{"formula": "trigonal Ga2Al4AsSb5", "sg": "P3m1", "xc": "DFT-PBEsol", "remark": "doubtful: the gap is so narrow that the bands may be inverted", "m_e* [m0]": 0.05}
{"formula": "trigonal In2Sn7", "sg": "P-31m", "case": "biaxially strained by +0.5% in the (0001) plane", "xc": "DFT-r2SCAN", "unit-cell edge length a [Å]": 5.820, "cell parameter along the c axis [Å]": 8.419, "crystal density [g/cc]": 7.132, "mean nearest-neighbor separation [Å]": 3.348, "shortest In–neighbor distance in the first coordination shell [Å]": 3.360, "maximum first-shell bond length around indium [Å]": 3.443}
{"formula": "tetragonal Zn3S2Se", "sg": "P-4m2", "xc": "DFT-PBEsol", "median energy of optical excitations [eV]": 5.777}
{"formula": "L21 MnCo2Si", "case": "biaxially strained by +1% in the (111) plane", "xc": "PET-OMat-S (machine-learned potential)", "strain energy [meV per atom]": 2.927, "mean in-plane stress (negative in compression) [GPa]": 4.224}
{"formula": "rhombohedral Zn2SbTi3O8", "sg": "R-3m", "case": "biaxially strained by +1% in the (10-10) plane", "xc": "DFT-HSE06", "N(E) within ~0.4 eV of E_F [states/eV per atom]": 0.202}
{"formula": "tetragonal TiMo5Ge2", "sg": "P-4m2", "xc": "BLYP", "computed bandgap energy [eV]": 0.0}
{"formula": "PtPdNi2SiGe3", "sg": "Pm", "xc": "DFT-r2SCAN", "unit-cell edge length a [Å]": 5.512, "b-axis lattice constant [Å]": 3.511, "cell parameter along the c axis [Å]": 5.984, "crystal density [g/cc]": 9.533, "mean nearest-neighbor separation [Å]": 2.371, "interaxial angle β in the conventional cell [degrees]": 90.38}
{"formula": "trigonal LaBiAl2O6", "sg": "P-3m1", "xc": "DFT-r2SCAN", "E_f [eV/atom]": -2.7}
{"formula": "cubic Hf4BC3", "sg": "Pm-3m", "case": "uniaxially strained by +2.4% along [111]", "xc": "BLYP", "V/N [Å^3/atom]": 14}
{"formula": "hexagonal Rn", "sg": "P6_3/mmc", "xc": "PET-MAD-S 1.6+D3(BJ) (machine-learned potential)", "bulk modulus [GPa]": 4}
{"formula": "tetragonal HfZr4MoSi4", "sg": "P4/m", "xc": "BEEF-vdW", "E_f [eV/atom]": -0.8}
{"formula": "trigonal HfSnPtTe6", "sg": "P3m1", "xc": "r²SCAN+D3(BJ)", "V/N [Å^3/atom]": 29}
{"formula": "PbCdSn2TeSe3", "sg": "Pmm2", "xc": "DFT-r2SCAN", "remark": "doubtful", "N(E) within ~0.4 eV of E_F [states/eV per atom]": 0.080}
{"formula": "tetragonal AgZn5", "sg": "P4/mmm", "xc": "HSE12s", "V/N [Å^3/atom]": 16}
{"formula": "triclinic C4Cl4S3", "sg": "P-1", "case": "at 4.5 GPa", "xc": "rVV10", "V/N [Å^3/atom]": 17, "experiment": "C4Cl4S3 (P-1) at ambient pressure: volume = 21.18 Å³/atom (180 K, diffraction)"}
{"formula": "orthorhombic CO2", "sg": "Pnma", "xc": "DFT (LDA)", "computed bandgap energy [eV]": 7.5}
{"formula": "tetragonal K2GeBr6", "sg": "I4/m", "xc": "SevenNet-l3i5 (machine-learned potential)", "remark": "without LO-TO splitting", "highest optical phonon frequency at Γ [cm⁻¹]": 216}
{"formula": "monoclinic NaInAs", "sg": "C2/m", "xc": "DFT-r2SCAN", "m_e* [m0]": 0.12}
{"formula": "hexagonal LaCl3", "sg": "P6_3/mmc", "xc": "revM06", "computed minimum direct band gap [eV]": 7.039, "experiment": "LaCl3 (P63/m): band gap = 7.0 eV"}
{"formula": "hexagonal Pb3Si3N8", "sg": "P-6", "case": "biaxially strained by -1.6% in the (0001) plane", "xc": "WC", "computed minimum direct band gap [eV]": 0.408}
{"formula": "ordered WSSe0.5Te0.5", "case": "isolated sheet", "xc": "DFT-r2SCAN", "unit-cell edge length a [Å]": 3.308, "b-axis lattice constant [Å]": 5.699, "mean nearest-neighbor separation [Å]": 2.478, "geometric thickness (center to center of the outermost atoms) [Å]": 3.531}
{"formula": "orthorhombic RbNaMnF5", "sg": "Pmmm", "xc": "SevenNet-l3i5 (machine-learned potential)", "V/N [Å^3/atom]": 18}
{"formula": "SrAu2GeO4", "sg": "I222", "xc": "DFT-HSE06", "strong optical absorption onset E_onset at 10 μm⁻¹ [eV]": 3.055, "589 nm reflectivity [%]": 20.20, "589 nm refractive index": 2.632, "Im(ñ) at 589 nm": 0.042, "193 nm refractive index": 2.052, "Im(ñ) at 193 nm": 0.846}
{"formula": "tetragonal Y6Sc2CN", "sg": "P4/mmm", "xc": "DFT-r2SCAN", "E_f [eV/atom]": -0.4}
{"formula": "Pb2RuTaO6", "sg": "P4/mmm", "case": "+2% biaxial strain in the (110) plane, other dimensions held", "xc": "OFR2", "magnetic moment per atom [μB/atom]": 0.1}
{"formula": "Co2PtFe8", "sg": "C2/m", "xc": "MACE-MPA-0 (machine-learned potential)", "frequency of the lowest Γ-point optical mode (negative values denote imaginary frequencies) [cm⁻¹]": 111.6}
{"formula": "monoclinic ordered Hf0.5Zr0.5O2", "sg": "Pc", "xc": "WC", "computed minimum direct band gap [eV]": 4.160}
{"formula": "tetragonal RbKCdO2", "sg": "I4mm", "case": "biaxially strained by -1.5% in the (001) plane", "xc": "MACE-MPA-0+D3(BJ) (machine-learned potential)", "V/N [Å^3/atom]": 23}
{"formula": "orthorhombic MnPd4Cu3Ni", "sg": "Fmm2", "case": "at 2 GPa", "xc": "DFT-r2SCAN", "V/N [Å^3/atom]": 13}
{"formula": "wolframite-type MgWO4", "case": "uniaxially strained by -1% along [010]", "xc": "SCAN", "remark": "doubtful", "harmonic mean of the directional hole effective masses [m0]": 3.924}
{"formula": "Ir2Tl5", "sg": "C2/c", "xc": "DFT-PBEsol", "N(E) within ~0.4 eV of E_F [states/eV per atom]": 0.509, "polycrystalline shear modulus in the Voigt-Reuss-Hill approximation [GPa]": 20.80, "aggregate Young's modulus Y (VRH) [GPa]": 57.01, "Poisson's ratio from the Hill-averaged bulk and shear moduli": 0.370, "polycrystalline longitudinal sound velocity [km/s]": 2.628, "aggregate shear-wave velocity V_S [km/s]": 1.193}
{"formula": "Heusler Co2MnGa", "xc": "r²SCAN+SOC", "N(E) within ~0.2 eV of E_F [states/eV per atom]": 0.646, "maximum site-projected spin moment [μ_B]": 3.013, "largest single-atom μ_orb (magnitude) [μ_B]": 0.012, "experiment": "ordered moment = 3 μB (L21, for Mn)"}